[r2SCAN] lithium thiogallate (space group I-42d): lowest optical phonon at the zone centre (negative if imaginary) = 122.3 cm⁻¹, mean electronic relative permittivity = 4.569, long-wavelength refractive index (mean over directions) = 2.138, birefringence (extraordinary less ordinary index) = 0.063
[v2-sregTM] NaYAs2O7 (space group C2): computed band gap = 4.05 eV
[LDA] Ta3Mo2 (space group R-3m): density of states within about 0.2 eV of the Fermi level = 0.648 states/eV per atom
[r2SCAN+D3(BJ)] CdCl2 (space group P3m1): computed smallest direct gap = 4.279 eV; vs experiment: CdCl2 (R-3m): band gap = 6.4 eV (single crystal, near-normal-incidence reflectance)
[HSE12] Sr2Fe2OS2Br2 (space group I4/mmm) (remark: doubtful): computed band gap = 1.15 eV
[SevenNet-0 (machine-learned potential)] MgScNO (space group Pmma): formation energy = -2.19 eV/atom
[r2SCAN] wurtzite InP (space group P63mc): lowest optical phonon at the zone centre (negative if imaginary) = 53.91 cm⁻¹
[r2SCAN] SnGe5N8 (space group Pm): highest zone-centre vibration of the computed cell = 948.1 cm⁻¹